First-principles data

Within r2SCAN+SOC, Sr2InBi5 (Cmmm, orthorhombic) (+2.25% [100]/[010] shear strain) is found to have a N(E) within ~0.2 eV of EF of 0.547 states/eV per atom. Co5Ni3 (Cmmm, orthorhombic) (uniaxially strained by +2.25% along [100]) was studied in MEAM (force field), where its E_strained − E_unstrained equals 3.230 meV per atom and its uniaxial stress (+ tensile, − compressive) equals 4.195 GPa. Li5HF4 (R-3m, rhombohedral) (+4.5% biaxial (0001) strain at constant perpendicular cell length) was studied in r2SCAN, where its conduction-band effective mass equals 0.75 m₀. ScInC3N6 (Cm) was studied in PBEsol, where its conduction-band effective mass equals 1.38 m₀. Within evGW@r2SCAN, ZrS2O6 (P-3m1, trigonal) (lattice fixed to that of ZrSe2O6) is found to have a computed lowest direct bandgap of 6.397 eV. Ru4Cu (Immm, orthorhombic) (+1.2% (001) biaxial strain) was studied in PBEsol, where its average volume per atom equals 13.3 A^3/atom. W5Mo (C2/m, monoclinic) (+1.2% (100) biaxial strain) was studied in PET-OMat-S (machine-learned potential), where its E_strained − E_unstrained equals 7.395 meV per atom and its average in-plane normal stress (+ tensile, − compressive) equals 6.063 GPa. A sheet of Sn2SeTe (-2.4% biaxial strain in its plane) was studied in GW (G₀W₀@r2SCAN), where its computed lowest direct bandgap equals 0.641 eV. Within PET-OMat-S (machine-learned potential), Zn4SSe3 (Amm2) (-1.5% uniaxial strain along [010], other dimensions held) is found to have an E_strained − E_unstrained of 1.673 meV per atom and a uniaxial stress (+ tensile, − compressive) of -1.607 GPa. Within rev-vdW-DF2, Zr3PtS4Te4 (P2/m, monoclinic) is found to have an average volume per atom of 25.8 A^3/atom. Within mBEEF, CoAsO4 (Pnc2) is found to have a computed band gap Eg of 1.38 eV. InGa4P2N2Sb (Cm, monoclinic) (pressure: 5 GPa) was studied in PBEsol, where its N(E) within ~0.2 eV of EF equals 0.080 states/eV per atom. Within BLYP, CsOsBr6 (R-3m) is found to have a maximum local spin moment of 1.868 μB. Within r2SCAN+rVV10, NbCo6Ti5 (Cmmm) is found to have an E_f of -0.37 eV per atom. Al4MnPd5 (P4/mmm) was studied in PBEsol+SOC (remark: not the ground state), where its maximum local spin moment equals 3.903 μB and its highest atom-resolved orbital moment mL in absolute value equals 0.013 μB. ZrTe5 (Cmcm) (-0.75% uniaxial strain along [001]) was studied in r2SCAN+D3(BJ), where its E_strained − E_unstrained equals 0.418 meV per atom and its uniaxial stress (+ tensile, − compressive) equals -0.495 GPa. Within GLLB-SC, ordered Ge0.25Si0.75O2 (P2/m, monoclinic) is found to have a conduction-band effective mass of 0.52 m₀. Within PBEsol, Ca2AgBiSe4 (P2/m, monoclinic) is found to have a computed band gap Eg of 0.63 eV. Within PBEsol, TaNiCo4 (F-43m) (on the lattice of TaIrCo4) is found to have a N(E) within ~0.2 eV of EF of 1.760 states/eV per atom, a spin polarization ratio near the Fermi energy of -66.71 % and a maximum local spin moment of 1.094 μB. L12 TaIr3 was studied in HSE06, where its compression modulus equals 365 GPa. Li4MnPd5 (P4/mmm) was studied in SevenNet-l3i5 (machine-learned potential) (remark: not the ground state), where its E_f equals -0.44 eV per atom. CoRu2Au (P4/mmm, tetragonal) was studied in r2SCAN+rVV10 (remark: doubtful), where its average volume per atom equals 14.2 A^3/atom. Within PBEsol+DMFT, ScPd2 (Fd-3m) is found to have a maximum PM-phase persistent d-shell moment of 0.000 μB, a largest instantaneous d-shell magnetic moment of 0.694 μB and a mass enhancement m*/m of 1.013. Within rVV10, C8H10N2Se6 (P1) is found to have a lowest zone-center optical phonon frequency (negative if imaginary) of 37.79 1/cm. LiCoN (Pmn2_1, orthorhombic) was studied in TPSS, where its N(E) within ~0.2 eV of EF equals 0.496 states/eV per atom. VFeCoGa (F-43m, cubic) (uniaxially strained by -1.6% along [001]) was studied in PBEsol+SOC, where its magnetization M equals 0.24 Bohr magnetons per atom. MnBi2AlO6 (R3, rhombohedral) was studied in rev-vdW-DF2, where its magnetization M equals 0.40 Bohr magnetons per atom. Within HSE06, BeCdSnO4 (P-42_1m, tetragonal) is found to have an E_f of -1.60 eV per atom. Within PBEsol, MgCd2Te3 (C2) is found to have a shortest Te–X distance (X in the first shell) of 2.814 Å and a longest Te–neighbour distance in the first coordination sphere of 2.838 Å. Within PBEsol, Fe13Ni (Amm2, orthorhombic) (-1.5% (100) biaxial strain) (remark: doubtful) is found to have a N(E) within ~0.4 eV of EF of 1.193 states/eV per atom, a spin polarization ratio near the Fermi energy of 5.48 %, a maximum local spin moment of 1.470 μB, an E_strained − E_unstrained of 9.457 meV per atom and an average in-plane normal stress (+ tensile, − compressive) of -10.56 GPa. Within PBEsol+D3(BJ), CClN (Pmmn, orthorhombic) (pressure: 3 GPa) is found to have an average volume per atom of 15.5 A^3/atom. When CClN (Pmmn) at ambient pressure is measured, the volume is 21.63 Å³/atom (diffraction). ZrPd2NiGe2 (P-4m2, tetragonal) was studied in r2SCAN, where its E_f equals -0.31 eV per atom.